Computed values

PBEsol gives Ba₃Ti₂O₇ (space group Imm2, No. 44) a volume per atom of 14.0 Å³/atom.

WC predicts that beta1-Cu₃Al (space group Fm3̄m, No. 225) (biaxially strained by -0.75% in the (110) plane) has a DOS near E_F (about ±0.2 eV) of 0.265 states/eV per atom, an average electron speed at the Fermi level of 11.77 10⁵ m/s, a strain energy E_s of 1.346 meV atom⁻¹ and a mean in-plane stress (negative in compression) of -2.278 GPa.

HSE06 predicts that V₂PdAg (space group P4/mmm, No. 123) has a compression modulus of 186 GPa.

HSE06 gives MgInSnSb (space group P4mm, No. 99) (constrained to the MgInSnBi lattice) a calculated energy band gap of 0.00 eV.

SevenNet-0 (machine-learned potential) gives hexagonal close-packed nickel a volume per atom of 10.8 Å³/atom. Experimentally, Ni (Fm-3m) has a volume of 10.94 Å³/atom (293 K, diffraction).

HSE06 predicts that Ta₄Ir₅Bi₅ (space group I4̄, No. 82) (constrained to the Ta₄Ir₅Sb₅ lattice) has a calculated energy band gap of 1.33 eV.

r2SCAN predicts that CaPb₂O₅ (space group P1̄, No. 2) has an electron band mass of 0.32 m_0.

HSE06 gives ordered Sn₀.₁₂₅Ge₀.₁₂₅Si₀.₇₅ (space group I4̄, No. 82) a calculated energy band gap of 1.06 eV.

r2SCAN predicts that NbMo2CrN2 (space group P4mm) (remark: doubtful) has a calculated energy band gap of 0.00 eV.

HSE06 predicts that MgZn₃Se₂Te₂ (space group P3m1, No. 156) has a calculated min. direct gap of 1.698 eV.

PET-MAD-S 1.6 (machine-learned potential) gives CuInBr₄ (space group I4̄, No. 82) an elastic stiffness coefficient c44 of 10.39 GPa, a ν (Hill average) of 0.257, a speed of sound (longitudinal, polycrystalline) of 2.027 km s⁻¹, a S-wave velocity of the polycrystalline material of 1.159 km s⁻¹ and a Debye temperature derived from elastic moduli of 121.4 K.

PBEsol predicts that cerium disilicide (CeSi₂) (space group I4₁/amd, No. 141) has a DOS near E_F (about ±0.2 eV) of 1.588 states/eV per atom.

MACE-MPA-0 (machine-learned potential) gives H4SnNBr3 (space group R3) a wavenumber of the lowest-lying optical phonon at the Brillouin zone centre (negative if imaginary) of 41.36 cm-1.

evGW@r2SCAN gives Cd₅ZnSSe₅ (space group P3m1, No. 156) a calculated energy band gap of 1.77 eV.

HSE06 predicts that cadmium metaborate (CdB₂O₄) (space group I4/m, No. 87) (ε_[001] = -3.6%, uniaxial) has a mean transverse normal strain of -0.041 %.

r2SCANh gives C₁₀H₁₀Cl₂CdN₆O₂ (space group P1̄, No. 2) (biaxially strained by +2.4% in the (001) plane) a calculated min. direct gap of 3.819 eV.

PBEsol predicts that GeSi8C (space group R3m) (-1.5% uniaxial strain along [11-20]) has a DOS near E_F (about ±0.2 eV) of 0.097 states/eV per atom, a strain energy E_s of 1.656 meV atom⁻¹ and a uniaxial stress (+ tensile, − compressive) of -1.983 GPa.

PBEsol+SOC predicts that MgTaRu₂ (space group P4/mmm, No. 123) has an E_form of -0.31 eV/atom.

MACE-MPA-0 (machine-learned potential) predicts that FeCoAl₂ (space group I4/mmm, No. 139) has an E − E(P4/mmm order, 33% unlike pairs) of 10.20 meV atom⁻¹.

PBEsol+DMFT predicts that RbCo₂Se₂ (space group I4/mmm, No. 139) (constrained to the CsCo₂Se₂ lattice) has a highest long-lived on-site d-electron moment in the paramagnetic (PM) phase of 0.737 Bohr magnetons, a largest equal-time local magnetic moment of any d shell of 1.613 Bohr magnetons and a quasiparticle mass renormalisation of 1.985.

r2SCANh gives Cu₂HgSiS₂TeSe (space group P1, No. 1) (-4.5% equibiaxial strain in (001), other strain components zero) a calculated min. direct gap of 1.469 eV.

EAM (force field) predicts that TaWCo₄ (space group P3̄m1, No. 164) (remark: without LO-TO splitting) has a highest phonon wavenumber at q = 0 (without LO–TO splitting) of 414 cm-1.

r2SCAN predicts that V₂MnPd₉ (space group P4/mmm, No. 123) (constrained to the Nb₂MnPd₉ lattice) has a S-wave velocity of the polycrystalline material of 2.490 km s⁻¹ and a Debye temperature derived from elastic moduli of 334.6 K.

WC predicts that LaCoAs₂ (space group P4/nmm, No. 129) (constrained to the LaCoSb₂ lattice) has a DOS near E_F (about ±0.2 eV) of 0.589 states/eV per atom, a near-E_F spin polarization of 1.52 % and a largest local magnetic moment (spin contribution) of 1.006 Bohr magnetons.

HSE06 gives Cd₃ZnSSe₃ (space group P3m1, No. 156) (ε_[11̄00] = +0.75%, uniaxial) a unit-cell edge length a of 4.230 Å, a unit-cell parameter c of 13.89 Å, a ρ of 5.212 g/cc, an average nearest-neighbour interatomic distance of 2.561 Å, a minimum first-shell coordination distance d_min of Cd of 2.548 Å and a longest Cd–X distance (X = first-shell neighbor) of 2.649 Å.

HISS gives Al₂TaC₂ (space group Immm, No. 71) (at p = 1.5 GPa) a calculated energy band gap of 0.00 eV.

r2SCAN+SOC predicts that La₂Zn₅In₃ (space group P4̄m2, No. 115) has an E_form of -0.42 eV/atom.

MACE-MPA-0 (machine-learned potential) predicts that Pd₂ScTe₃ (space group P3̄m1, No. 164) has a volume per atom of 24.9 Å³/atom.

TM gives Ba₂GaO₃Br (space group P4/nmm, No. 129) a calculated energy band gap of 1.83 eV.

LAK predicts that Zn3BeN2O (space group P4/mmm) has an E_form of -0.56 eV/atom.

r2SCAN gives HfCoSi (space group Pnma, No. 62) (+1.8% shear deformation between [001] and [100]) a DOS near E_F (about ±0.4 eV) of 0.640 states/eV per atom, a strain energy E_s of 1.839 meV atom⁻¹ and a shearing stress of 2.274 GPa.

HSE06 gives Rh4NiCu5 (space group P3m1) (+0.5% biaxial strain in the (0001) plane) a net magnetic moment μ of 0.21 μB per atom.